CsRb₄Br₅ (010) [Immm, #71] (10.4 Å thick film) was studied in hybrid DFT (HSE06), where its theoretical band gap equals 5.3 eV. Ag₄ZnIn₂ [C2/m, #12] was studied in HSE12s, where its theoretical band gap equals 0.0 eV. TiTa₂ (110) [I4/mmm, #139] (11.6 Å thick film) was studied in vdW-DF-C09, where its theoretical band gap equals 0.0 eV. Within hybrid DFT (HSE06), EuAgSeF (100) [P4/nmm, #129] (10.2 Å thick film) (remark: doubtful) is found to have a theoretical band gap of 0.9 eV. When bulk EuAgSeF (P4/nmm) is measured, the band gap is 2.11 eV (powder, diffuse reflectance spectroscopy). Within hybrid DFT (HSE06), PtZn₃ (100) [I4/mmm, #139] (7.5 Å thick film) is found to have a theoretical band gap of 0.0 eV. Within hybrid DFT (HSE06), Cu₄MoWSe₈ [I4̄m2, #119] is found to have a theoretical band gap of 1.5 eV. Within HISS, Si₇C (100) [I4̄2m, #121] (5.2 Å thick film) is found to have a theoretical band gap of 0.5 eV. Within HSEsol, NiBiTe (100) [Pmn2₁, #31] (11.9 Å thick film) is found to have a theoretical band gap of 0.0 eV. Within DFT (r2SCAN), Rb₂SnZn₂Te₄ (010) [C2/m, #12] (8.9 Å thick film) is found to have a theoretical band gap of 1.4 eV. Within hybrid DFT (HSE06), a (112̄0)-oriented film of LaIrZn (thickness of about 11 Å, with substitution of the outermost Ir by Co) is found to have a theoretical band gap of 0.0 eV. A (100)-oriented film of IrZn₈ (~8 Å thick ({110} of the parent cubic lattice)) was studied in hybrid DFT (HSE06), where its theoretical band gap equals 0.0 eV. Li₄SnPbS₄Se₂ [Cm, #8] was studied in LAK, where its theoretical band gap equals 1.5 eV. Zr₄C₂AsSe [P6̄m2, #187] was studied in hybrid DFT (HSE06), where its theoretical band gap equals 0.0 eV. SrCa₇N₄H₄ [R3m, #160] was studied in DFT (PBEsol), where its theoretical band gap equals 1.7 eV. Ga₃NPAs [Imm2, #44] was studied in DFT (r2SCAN), where its theoretical band gap equals 0.2 eV. LaAg₂Zn (112̄0) [R3̄m, #166] (9.1 Å thick film) was studied in HSE12+SOC, where its theoretical band gap equals 0.0 eV. Within hybrid DFT (HSE06), CaPd₂In₇ (100) [I4/mmm, #139] (9.2 Å thick film) is found to have a theoretical band gap of 0.0 eV. Within hybrid DFT (HSE06), Y₈C₄Bi (110) [C2/m, #12] (3.5 Å thick film) is found to have a theoretical band gap of 0.0 eV. The (11-20) surface of NaLiO2 [P63/mmc] (6.6 Å film) was studied in HISS, where its theoretical band gap equals 4.6 eV. Within HSE06+D3(BJ), Sn4PtS8Se2 [Cm] is found to have a theoretical band gap of 1.9 eV. The (11-20) surface of LaRhCuZn [R3m] (8.5 Å film) was studied in hybrid DFT (HSE06), where its theoretical band gap equals 0.0 eV. Within DFT (PBEsol), Ti₄WRu₃ (110) [P4/mmm, #123] (6.5 Å thick film) is found to have a theoretical band gap of 0.0 eV. BaCaScTaO₆ [F4̄3m, #216] was studied in rSCAN, where its theoretical band gap equals 3.6 eV. The (100) surface of LaRhNiSi2 [I-4m2] (6.1 Å film) was studied in DFT (PBEsol), where its theoretical band gap equals 0.0 eV. A sheet of Hf2SnSe5Te [Cm] (2 layers) was studied in MS-PBEl (remark: doubtful: the gap is so narrow that the bands may be crossed or inverted), where its theoretical band gap equals 0.1 eV. A (110) film of Zr4FeAg (about 9 Å thick) was studied in DFT (PBEsol), where its theoretical band gap equals 0.0 eV. Within hybrid DFT (HSE06), RbGdTe₄ (100) [P4/nbm, #125] (13.5 Å thick film) is found to have a theoretical band gap of 1.4 eV. CaLa4Y [P4/mmm] was studied in HSEsol, where its theoretical band gap equals 0.0 eV. Mg₂Zn₃S₄Se [Imm2, #44] was studied in hybrid DFT (HSE06), where its theoretical band gap equals 3.3 eV. Within hybrid DFT (HSE06), a (001)-oriented film of Ag₄SnSe₅ (roughly 8 angstroms thick) is found to have a theoretical band gap of 0.0 eV. CaSb₂F₁₂ [P1̄, #2] was studied in HISS+SOC, where its theoretical band gap equals 8.7 eV. Ag2Se [Pnma] was studied in HISS+SOC, where its theoretical band gap equals 0.5 eV. Experimentally, Ag2Se (β) has a band gap of 0.07 eV.